Q: What does PBE give for La3YAl8 (P-4m2)?
A: The volumetric mass density is 4.543 g/cm3, the average nearest-neighbour interatomic distance is 2.995 Å, the a-axis lattice constant is 5.715 Å, the c is 8.075 Å, the Y–neighbour distance averaged over the 16 closest atoms is 3.372 Å and the La–neighbour distance averaged over the 16 closest atoms is 3.392 Å.

Q: What does r2SCAN give for ordered Zr$_{0.5}$Hf$_{0.25}$Ti$_{0.25}$GeSi (C2, no. 5)?
A: The volumetric mass density is 6.767 g/cm3, the average nearest-neighbour interatomic distance is 2.647 Å, the a-axis lattice constant is 8.945 Å, the cell parameter along the b axis is 8.723 Å, the c is 5.105 Å and the angle β between the conventional lattice vectors a and c is 90.03 deg.

Task: estimate the PBEsol result for InGa$_{5}$P$_{3}$SbAs$_{2}$ (Pm, no. 6).
Answer: volumetric mass density 4.961 g/cm3, average nearest-neighbour interatomic distance 2.409 Å, a-axis lattice constant 6.985 Å, cell parameter along the b axis 4.029 Å, c 9.849 Å and angle β between the conventional lattice vectors a and c 90.14 deg

Task: estimate the r2SCAN result for ordered Cs$_{0.5}$K$_{0.5}$GeI$_{3}$ (R3m, no. 160).
Answer: volumetric mass density 4.024 g/cm3, average nearest-neighbour interatomic distance 2.990 Å, a-axis lattice constant 8.366 Å, c 22.03 Å, Cs–neighbour distance averaged over the 12 closest atoms 4.294 Å and K–neighbour distance averaged over the 12 closest atoms 4.324 Å

Q: What does PBEsol give for Ge1 N2 O1 Pb1 (Cm)?
A: The volumetric mass density is 6.527 g/cm3, the average nearest-neighbour interatomic distance is 1.903 Å, the a-axis lattice constant is 6.043 Å, the cell parameter along the b axis is 9.908 Å, the c is 5.507 Å and the angle β between the conventional lattice vectors a and c is 91.60 deg.

Experimentally, CaZnSi2O6 (C2/c) has a = 9.803, c = 5.243 Å (powder X-ray diffraction, on the paper's own axes).
Q: What does PBEsol give for petedunnite (CaZnSi$_{2}$O$_{6}$)?
A: The volumetric mass density is 3.859 g/cm3, the average nearest-neighbour interatomic distance is 1.735 Å, the a-axis lattice constant is 9.824 Å, the cell parameter along the b axis is 8.928 Å, the c is 5.259 Å and the angle β between the conventional lattice vectors a and c is 106.0 deg.

Q: What does PBE give for ordered AgBr$_{0.25}$Cl$_{0.75}$ (Pm$\bar{3}$m, no. 221)?
A: The volumetric mass density is 5.615 g/cm3, the average nearest-neighbour interatomic distance is 2.837 Å, the a-axis lattice constant is 5.674 Å, the Cl–neighbour distance averaged over the 6 closest atoms is 2.837 Å and the Br–neighbour distance averaged over the 6 closest atoms is 2.837 Å.

Task: estimate the PBEsol result for ScAlGa$_{2}$O$_{6}$ (Cm, no. 8).
Answer: volumetric mass density 4.950 g/cm3, average nearest-neighbour interatomic distance 1.897 Å, a-axis lattice constant 11.15 Å, cell parameter along the b axis 3.015 Å, c 6.381 Å and angle β between the conventional lattice vectors a and c 106.0 deg

Task: estimate the PBE result for Ge$_{4}$CSi$_{3}$ (P3m1, no. 156).
Answer: volumetric mass density 4.137 g/cm3, average nearest-neighbour interatomic distance 2.269 Å, a-axis lattice constant 3.779 Å, c 12.55 Å, Ge–neighbour distance averaged over the 4 closest atoms 2.360 Å and C–neighbour distance averaged over the 4 closest atoms 2.189 Å

Q: What does r2SCAN give for In$_{3}$GaScAlN$_{6}$ (Cm, no. 8)?
A: The volumetric mass density is 5.728 g/cm3, the average nearest-neighbour interatomic distance is 2.007 Å, the a-axis lattice constant is 17.71 Å, the cell parameter along the b axis is 3.395 Å, the c is 5.496 Å and the angle β between the conventional lattice vectors a and c is 90.05 deg.

Experimentally, Ti3Ga (P63/mmc) has a = 5.75 Å (Ni3Sn type).
Q: What does PBEsol give for alpha2-Ti$_{3}$Ga?
A: The volumetric mass density is 5.619 g/cm3, the average nearest-neighbour interatomic distance is 2.767 Å, the a-axis lattice constant is 5.630 Å, the c is 4.594 Å and the Ga–neighbour distance averaged over the 12 closest atoms is 2.805 Å.

Q: What does PBEsol give for AlIn2GaTe2Se2 (C2)?
A: The volumetric mass density is 5.705 g/cm3, the average nearest-neighbour interatomic distance is 2.677 Å, the a-axis lattice constant is 10.39 Å, the cell parameter along the b axis is 8.046 Å, the c is 6.609 Å and the angle β between the conventional lattice vectors a and c is 128.8 deg.

Task: estimate the PBEsol result for HfNb$_{2}$Mo$_{3}$N$_{6}$ (P$\bar{6}$2m, no. 189).
Answer: volumetric mass density 9.785 g/cm3, average nearest-neighbour interatomic distance 2.183 Å, a-axis lattice constant 5.037 Å, c 5.687 Å, Nb–neighbour distance averaged over the 6 closest atoms 2.230 Å and Hf–neighbour distance averaged over the 6 closest atoms 2.237 Å

Q: What does PBE give for Mg$_{3}$La$_{3}$TlGa$_{2}$ (P$\bar{6}$, no. 174)?
A: The volumetric mass density is 5.719 g/cm3, the average nearest-neighbour interatomic distance is 3.065 Å, the a-axis lattice constant is 7.713 Å, the c is 4.697 Å, the Tl–neighbour distance averaged over the 9 closest atoms is 3.240 Å and the Ga–neighbour distance averaged over the 9 closest atoms is 3.112 Å.

Task: estimate the PBEsol result for ordered Sc$_{0.4}$In$_{0.2}$Al$_{0.3}$Ga$_{0.1}$N (Cm, no. 8).
Answer: volumetric mass density 5.576 g/cm3, average nearest-neighbour interatomic distance 2.150 Å, a-axis lattice constant 25.27 Å, cell parameter along the b axis 3.091 Å, c 5.352 Å and angle β between the conventional lattice vectors a and c 94.06 deg

Task: estimate the PBE result for Ga4SbAs2P (P-42m).
Answer: volumetric mass density 4.931 g/cm3, average nearest-neighbour interatomic distance 2.477 Å, a-axis lattice constant 5.811 Å, c 5.800 Å, As–neighbour distance averaged over the 4 closest atoms 2.507 Å and Sb–neighbour distance averaged over the 4 closest atoms 2.612 Å

Q: What does PBE give for Co3NiSi8 (Pm-3m)?
A: The volumetric mass density is 4.931 g/cm3, the average nearest-neighbour interatomic distance is 2.322 Å, the a-axis lattice constant is 5.371 Å, the Ni–neighbour distance averaged over the 8 closest atoms is 2.345 Å and the Co–neighbour distance averaged over the 8 closest atoms is 2.319 Å.

Q: What does PBEsol give for In$_{6}$P$_{2}$As$_{2}$BiSb (C2, no. 5)?
A: The volumetric mass density is 5.734 g/cm3, the average nearest-neighbour interatomic distance is 2.648 Å, the a-axis lattice constant is 6.188 Å, the cell parameter along the b axis is 18.62 Å, the c is 6.190 Å and the angle β between the conventional lattice vectors a and c is 90.01 deg.

Task: estimate the r2SCAN result for Al$_{4}$Ga$_{2}$NP$_{2}$As$_{3}$ (Cm, no. 8).
Answer: volumetric mass density 3.845 g/cm3, average nearest-neighbour interatomic distance 2.234 Å, a-axis lattice constant 14.15 Å, cell parameter along the b axis 3.839 Å, c 9.058 Å and angle β between the conventional lattice vectors a and c 105.9 deg

Task: estimate the r2SCAN result for ordered Mg$_{0.5}$Cd$_{0.25}$Zn$_{0.25}$O (Pmm2, no. 25).
Answer: volumetric mass density 5.768 g/cm3, average nearest-neighbour interatomic distance 2.124 Å, a-axis lattice constant 3.068 Å, cell parameter along the b axis 4.378 Å, c 6.225 Å and Mg–neighbour distance averaged over the 6 closest atoms 2.141 Å

Task: estimate the PBE result for K2ZnTe2 (Ibam).
Answer: volumetric mass density 3.594 g/cm3, average nearest-neighbour interatomic distance 3.052 Å, a-axis lattice constant 7.367 Å, cell parameter along the b axis 14.19 Å, c 7.048 Å and Zn–neighbour distance averaged over the 4 closest atoms 2.725 Å

Q: What does PBEsol give for Ga$_{5}$AlP$_{5}$N (Cm, no. 8)?
A: The volumetric mass density is 4.120 g/cm3, the average nearest-neighbour interatomic distance is 2.219 Å, the a-axis lattice constant is 13.89 Å, the cell parameter along the b axis is 3.709 Å, the c is 8.859 Å and the angle β between the conventional lattice vectors a and c is 105.9 deg.

Task: estimate the r2SCAN result for Th2CoAu3 (P-6m2).
Answer: volumetric mass density 13.90 g/cm3, average nearest-neighbour interatomic distance 2.861 Å, a-axis lattice constant 4.650 Å, c 7.104 Å, Au–neighbour distance averaged over the 3 closest atoms 2.685 Å and Co–neighbour distance averaged over the 3 closest atoms 2.685 Å

Task: estimate the PBE result for CrW (Pm$\bar{3}$m, no. 221) (remark: doubtful).
Answer: volumetric mass density 14.13 g/cm3, average nearest-neighbour interatomic distance 2.621 Å, Cr–neighbour distance averaged over the 8 closest atoms 2.621 Å and W–neighbour distance averaged over the 8 closest atoms 2.621 Å